DFT results

| Formula | Symmetry | System | Functional | Remark | Result | measured |
|---|---|---|---|---|---|---|
| La2Co4SiGeN2 | Amm2 | - | DFT-PBEsol | - | bulk modulus 164 GPa | - |
| LaH2I | R-3m | 2D sheet, number of layers: 2 | rVV10 | - | ionization potential 6.24 eV | - |
| NiAu2Sb6 | P-31m | - | DFT-HSE06 | - | density of states within about 0.2 eV of the Fermi level 0.316 states/eV per atom | - |
| Ti4CrN5 | I4/mmm | (001) surface, 10.4 Å film | DFT-HSE06 | not the ground state | net magnetic moment 0.26 μB per atom | - |
| SrNbNO2 | I4cm | (100) slab, d_slab = 11.1 Å | HLE17 | - | ionization potential 6.30 eV | - |
| karrooite (MgTi2O5) | Cmcm | Si substituting for O (next to 2 Mg and 2 Ti), 1 in 30 | DFT-r2SCAN | - | net spin moment of the cell 2 μB; largest spin moment on one atom 0.751 μB | - |
| CuAl2O4 | I41/amd | Ge substituting for Al, 1 in 8 | DFT-PBEsol | - | density of states within about 0.4 eV of the Fermi level 0.472 states/eV per atom; spin polarisation near the Fermi level -70.32 %; net spin moment of the cell 3 μB; largest spin moment on one atom 0.541 μB | - |
| Ti2W3C2N3 | P3m1 | substitutional S impurity at the C site (next to 6 W), 1-in-8 replacement | DFT-PBEsol | - | substitution energy 2.37 eV | - |
| Pt2SnSb3 | Pm | neutral Sb vacancy (site 3 of 3), pure-element reservoirs, 24-atom supercell | DFT-PBEsol | - | formation energy 2.97 eV | - |
| InAlTe3 | P21/c | (010) slab, d_slab = 8.1 Å | DFT-HSE06 | - | electron affinity 4.00 eV | - |
| K2TiFeO6 | P4mm | neutral O vacancy (next to 1 Fe), 40-atom cell | DFT-PBEsol | - | density of states within about 0.4 eV of the Fermi level 0.283 states/eV per atom; spin polarisation near the Fermi level 14.97 %; net spin moment of the cell 12.36 μB; largest spin moment on one atom 2.961 μB | - |
| D024 TiPd3 | P63/mmc | substitutional Sb impurity at the Ti site (site 2 of 2), 1-in-12 replacement | DFT-r2SCAN | - | density of states within about 0.4 eV of the Fermi level 0.413 states/eV per atom | - |
| Pt9Pd2Au | P4/mmm | neutral Pd antisite on the Pt site (site 1 of 4), 24 atoms per supercell | DFT-r2SCAN | - | mean outward shift of the defect site's first shell of neighbours 0.004 Å; largest shift of a host atom 0.025 Å | - |
| In3Ga5P8 | Amm2 | Sn substituting for P (site 1 of 5), 1 in 16 | DFT (LDA) | doubtful: it includes the strain energy of another functional's geometry | substitution energy 1.63 eV | - |
| Ti6VRh5 | Cmmm | (010) slab, d_slab = 19.3 Å | DFT-HSE06 | - | density of states within about 0.2 eV of the Fermi level 0.488 states/eV per atom | - |
| LaAc | P4/mmm | - | MACE-MPA-0 (machine-learned potential) | doubtful: the cell and its end members may not have kept one structure | energy of mixing from Ac and La in the Fm-3m structure 7.195 meV/atom | - |
| Li2AgTlCl6 | R3 | Ge substituting for Tl, 1 in 4 | DFT-HSE06 | - | computed widest gap near the Fermi level 2.542 eV; computed gap between filled and empty levels 0.868 eV; net spin moment of the cell 1 μB; largest spin moment on one atom 0.280 μB | - |
| TaMo | Pmmm | (001) slab, d_slab = 11.4 Å | DFT-HSE06 | - | density of states within about 0.2 eV of the Fermi level 0.651 states/eV per atom | - |
| CaAg2O4 | I41/a | substitutional Cu impurity at the Ag site, 1-in-8 replacement | PBEsol+DMFT | - | largest lasting moment of a d shell in the paramagnet 0.014 μB; largest instantaneous moment of a d shell 0.818 μB | - |
| cubic germanium(II) telluride | Fm-3m | - | rev-vdW-DF2 | - | hole mass (harmonic mean over directions) 0.031 m_e; shear modulus (Hill average) 43.14 GPa; Young's modulus (Hill average) 100.5 GPa; elastic constant C11 158.5 GPa; elastic constant C12 -4.50 GPa; elastic constant C44 27.36 GPa | GeTe (R3m): hole mass = 0.3 m_e (2e+20 carriers per cm³, density-of-states), shear modulus = 20 GPa (resonant ultrasound spectroscopy at room temperature), Young's modulus = 50.9 GPa (resonant ultrasound spectroscopy at room temperature) |
| Hf2Ta2WC5 | R-3m | substitutional Mo impurity at the W site, 1-in-4 replacement | r2SCAN-L | - | density of states within about 0.4 eV of the Fermi level 0.290 states/eV per atom | - |
| NaCaClBr2 | Cmcm | - | PET-OMat-S (machine-learned potential) | without LO-TO splitting | highest zone-center phonon frequency 224 cm⁻¹ | - |
| MnFe5PdNi3 | P4mm | substitutional Mo impurity at the Fe site (site 2 of 5), 10% Mo substitution | DFT-r2SCAN | - | lattice constant a 2.593 Å; lattice constant c 18.21 Å; mean distance from the doped site to its 12 nearest neighbours 2.575 Å; change in volume per atom 0.952 % | - |
| YScTa2O8 | P2 | neutral Ta vacancy (site 2 of 2), pure-element reservoirs, 24-atom supercell | PET-OMat-S (machine-learned potential) | - | formation energy 17.18 eV | - |
| Pt3Au | Pmmm | (110) slab, d_slab = 9.1 Å | EAM (force field) | - | surface energy 1.09 J/m² | - |
| Ba2GeAs2 | P21/c | substitutional Si impurity at the As site (site 2 of 2), 1-in-16 replacement | DFT-PBEsol | - | substitution energy 1.89 eV | - |
| CdSnGePAs | P1 | substitutional Te impurity at the As site, 1-in-7 replacement | DFT-r2SCAN | - | lattice constant a 3.901 Å; lattice constant b 5.160 Å; lattice constant c 6.634 Å; mean distance from the doped site to its 4 nearest neighbours 2.871 Å; change in volume per atom 1.741 % | - |
| In3GaTeSe3 | Pmn21 | neutral Ga antisite on the Se site (site 3 of 3), 32 atoms per supercell | DD-r2SCANH | doubtful | net spin moment of the cell 1 μB | - |
| CsRb2YI6 | R3 | Te substituting for I (site 1 of 2), 1 in 18 | DFT-HSE06 | - | computed widest gap near the Fermi level 2.319 eV; computed gap between filled and empty levels 1.443 eV; net spin moment of the cell 1 μB; largest spin moment on one atom 0.607 μB | - |
| Ba3Pt7Ga2 | C2/m | (100) slab, d_slab = 4.6 Å | SOGGA | - | density of states within about 0.2 eV of the Fermi level 0.379 states/eV per atom | - |
| Mn2Co3Ge | P-3m1 | - | PET-OMat-S (machine-learned potential) | - | elastic constant C44 80.81 GPa; Poisson's ratio (Hill average) 0.300; longitudinal speed of sound in a polycrystal 6.181 km/s; transverse speed of sound in a polycrystal 3.304 km/s; elastic Debye temperature 484.2 K | - |
| In2AlAs3 | P63mc | (10-10) slab, d_slab = 7.3 Å | DFT-r2SCAN | - | ionization potential 5.18 eV | - |